Task: estimate the PBE result for ordered InP0.5Sb0.5 (R3m) (at 8 GPa) (remark: doubtful).
Answer: DOS near E_F (about ±0.2 eV) 0.027 states/eV per atom

Task: estimate the PBEsol result for BaPbZr2O6 (Pmm2) (+0.8% uniaxial strain along [001]).
Answer: unit cell dimension a 4.157 Å, unit cell dimension b 8.307 Å, lattice constant c 4.236 Å, density ρ 7.072 g/cm3, avg. NN distance r_NN 2.177 Å and shortest Zr nearest-neighbour distance 2.010 Å

Task: estimate the PBE result for Ni3Cu3Sn2 (Pm) (+3% biaxial strain in the (001) plane, other dimensions held).
Answer: avg. NN distance r_NN 2.634 Å, shortest Sn nearest-neighbour distance 2.681 Å and longest Sn bond length in the first coordination shell 2.881 Å

Task: estimate the PBEsol result for CrAlF5 (Immm).
Answer: volume per atom 12.0 Å3/atom

Task: estimate the PBE+SOC result for AuNiPdSn (P3m1) (+2.4% biaxial strain in the (11-20) plane, other dimensions held).
Answer: DOS near E_F (about ±0.2 eV) 0.537 states/eV per atom and average v_F 4.391 10⁵ m/s

Q: What does PBE give for SnGeSi4N8 (Pm)?
A: The directional harmonic mean hole mass ⟨1/m_h*⟩⁻¹ is 1.227 m_0, the VRH shear modulus G is 83.34 GPa, the Hill-averaged Young's modulus is 218.5 GPa, the Poisson's ratio (Voigt–Reuss–Hill average) is 0.311 and the Vickers hardness H_V from an empirical formula is 12.59 GPa.

Task: estimate the PBE+D3(BJ) result for trigonal Te (P3_121).
Answer: unit cell dimension a 4.298 Å, lattice constant c 5.958 Å and density ρ 6.670 g/cm3
In the lab, it shows a = 4.457, c = 5.926 Å (α (γSe type), 298 K) and a density of 6.25 g/cm³ (hexagonal chains, 298 K).

Q: What does GFN1-xTB (tight binding) give for rhombohedral MoS2 (at 2 GPa) (remark: doubtful: it relaxed to a cell whose proportions differ from the given one's by over 8%; without LO-TO splitting)?
A: The highest-frequency Γ mode without LO–TO splitting is 410 cm⁻¹.
As measured, MoS2 (P63/mmc) at ambient pressure has a highest zone-centre phonon of 470 cm⁻¹ (300 K, infrared reflectivity).

Task: estimate the HSE06@PBE result for a two-dimensional structure of ordered PbS0.5Se0.5 (+1% biaxial strain in its plane).
Answer: CBM depth below vacuum 2.85 eV

Q: What does PBE give for SnHf2SiO8 (Immm) (remark: doubtful: it includes the strain energy of another functional's geometry)?
A: The formation energy per atom is -2.69 eV atom⁻¹.

Q: What does MACE-MPA-0 (machine-learned potential) give for α-NiS (P6_3/mmc) (+1.2% biaxial strain in the (0001) plane)?
A: The volume per atom is 13.7 Å3/atom.
In the lab, unstrained NiS (P63/mmc) shows a volume of 13.60 Å³/atom (diffraction).

Task: estimate the PBEsol result for ordered Ta0.625Nb0.375C (R-3m).
Answer: unit cell dimension a 3.142 Å, lattice constant c 61.58 Å, density ρ 12.11 g/cm3 and avg. NN distance r_NN 2.216 Å

Q: What does PBEsol give for rhombohedral KNbO3 (R3m) (remark: doubtful)?
A: The directional harmonic mean hole mass ⟨1/m_h*⟩⁻¹ is 1.671 m_0.

Task: estimate the r²SCAN+rVV10 result for MoReTe4 (P-6m2).
Answer: DOS near E_F (about ±0.2 eV) 0.330 states/eV per atom, spin polarization near the Fermi level 74.44 % and largest atomic spin magnetic moment 0.997 μ_B

Task: estimate the r²SCAN+rVV10+SOC result for PbBeS2 (P-6m2) (remark: doubtful: it includes the strain energy of another functional's geometry).
Answer: formation energy per atom -0.63 eV atom⁻¹

Task: estimate the PBE result for YAl2N3 (P-3m1).
Answer: electron effective mass m* 0.37 m_0

Task: estimate the LAK result for Sr2BiNbO6 (P4/mmm).
Answer: directional harmonic mean hole mass ⟨1/m_h*⟩⁻¹ 0.210 m_0

Q: What does PET-OMAD-S (machine-learned potential) give for Au2In3Sn (R3m) (+1.5% uniaxial strain along [1-100])?
A: The volume per atom is 23.7 Å3/atom.

Task: estimate the PET-OMat-S (machine-learned potential) result for CdBeSeTe (P3m1).
Answer: lowest zone-center optical phonon frequency (negative if imaginary) 52.83 cm⁻¹

Task: estimate the r²SCAN+rVV10 result for Ge2BiSbTe5 (R3m).
Answer: calculated E_gap 0.27 eV

Q: What does PET-OMAD-S (machine-learned potential) give for PtH4 (I4_1md) (-2% biaxial strain in the (001) plane) (remark: without LO-TO splitting)?
A: The highest-frequency Γ mode without LO–TO splitting is 2253 cm⁻¹.

Task: estimate the LDA result for TiWGa6 (C2/m).
Answer: DOS near E_F (about ±0.2 eV) 0.291 states/eV per atom

Task: estimate the LDA result for Mo2SeTe3 (P3m1) (+0.75% biaxial strain in the (0001) plane).
Answer: calculated E_gap 0.52 eV

Q: What does PET-MAD-S 1.6 (machine-learned potential) give for NbZrTi2Si4 (Pmmm)?
A: The formation energy per atom is -0.46 eV atom⁻¹.